When Hf$_2$Sn in I4/mcm is calculated with MACE-MPA-0 (machine-learned potential), the lowest q = 0 optical phonon frequency ν$_{opt}$ (minus sign if imaginary) is 39.20 cm^-1.
We ran r²SCAN on Ni$_4$PdSc in F-43m (+3% [110] uniaxial strain) and found that its lowest q = 0 optical phonon frequency ν$_{opt}$ (minus sign if imaginary) is 114.0 cm^-1.
We ran HSE on Be$_5$STe$_4$ in R3m (biaxially strained by +1% in the (10-10) plane) and found that its lowest q = 0 optical phonon frequency ν$_{opt}$ (minus sign if imaginary) is 50.17 cm^-1.
We ran MACE-MPA-0 (machine-learned potential) on MgLa2HfO6 in R3 and found that its lowest q = 0 optical phonon frequency ν$_{opt}$ (minus sign if imaginary) is 71.21 cm^-1.
We ran r²SCAN on CuPd$_2$V in P4/mmm and found that its lowest q = 0 optical phonon frequency ν$_{opt}$ (minus sign if imaginary) is 104.0 cm^-1.
When AsNbPTa in Pc (biaxially strained by +1.5% in the (010) plane) is calculated with SevenNet-l3i5 (machine-learned potential), the lowest q = 0 optical phonon frequency ν$_{opt}$ (minus sign if imaginary) is 93.10 cm^-1.
We ran HSE on CsCl-type cobalt monosilicide (+1% [001] uniaxial strain) and found that its lowest q = 0 optical phonon frequency ν$_{opt}$ (minus sign if imaginary) is 273.9 cm^-1.
When MgO$_3$V in Cmcm (biaxially strained by -0.8% in the (100) plane) is calculated with r²SCAN, the lowest q = 0 optical phonon frequency ν$_{opt}$ (minus sign if imaginary) is 85.01 cm^-1.
When ClCs$_3$O$_4$S in P-43m is calculated with HSE, the lowest q = 0 optical phonon frequency ν$_{opt}$ (minus sign if imaginary) is -27.30 cm^-1.
We ran GGA-PBEsol on TiCuAl in Immm and found that its lowest q = 0 optical phonon frequency ν$_{opt}$ (minus sign if imaginary) is -30.85 cm^-1.
We ran GGA-PBEsol on Be$_2$SSe in I-42d (-0.8% [100] uniaxial strain) and found that its lowest q = 0 optical phonon frequency ν$_{opt}$ (minus sign if imaginary) is 156.2 cm^-1, its lattice thermal conductivity at 300 K, averaged over x, y and z is 58.63 W m-1 K-1, its basal-plane (⊥ c) lattice thermal conductivity at T = 300 K is 57.36 W m-1 K-1, its c-axis κ$_{lat}$ at 300 K is 61.16 W m-1 K-1 and its average κ$_L$ at 300 K (isotopically pure) is 75.52 W m-1 K-1.
We ran SG4 on Al$_3$As$_5$Ga$_2$ in R3m and found that its lowest q = 0 optical phonon frequency ν$_{opt}$ (minus sign if imaginary) is 46.38 cm^-1.
When alumina in R3m is calculated with GGA-PBEsol, the lowest q = 0 optical phonon frequency ν$_{opt}$ (minus sign if imaginary) is 223.7 cm^-1, the lattice thermal conductivity at 300 K, averaged over x, y and z is 18.66 W m-1 K-1, the basal-plane (⊥ c) lattice thermal conductivity at T = 300 K is 18.69 W m-1 K-1, the c-axis κ$_{lat}$ at 300 K is 18.60 W m-1 K-1 and the average κ$_L$ at 300 K (isotopically pure) is 18.68 W m-1 K-1. When Al2O3 (R-3c) is measured, the thermal conductivity is 35.6 W/(m K) (in the basal plane, 295 K, laser flash). When Al2O3 (phase not stated) is measured, the thermal conductivity is 0.4 W/(cm K), or 40 W/(m K) (ceramic, 99.5% Al2O3). When Al2O3 (α, corundum, R-3c) is measured, the thermal conductivity is 33 W/(m K) (single crystal, along c, undoped).
We ran HSE on AgInO$_8$Te$_2$ in C2/m (biaxially strained by -1.5% in the (001) plane) and found that its lowest q = 0 optical phonon frequency ν$_{opt}$ (minus sign if imaginary) is 36.25 cm^-1.
We ran GGA-PBEsol on KMgCuS2 in P2/c (at 1.5 GPa) and found that its lowest q = 0 optical phonon frequency ν$_{opt}$ (minus sign if imaginary) is -28.20 cm^-1.
We ran MACE-MPA-0 (machine-learned potential) on C$_3$In$_4$ in R-3m and found that its lowest q = 0 optical phonon frequency ν$_{opt}$ (minus sign if imaginary) is 51.35 cm^-1.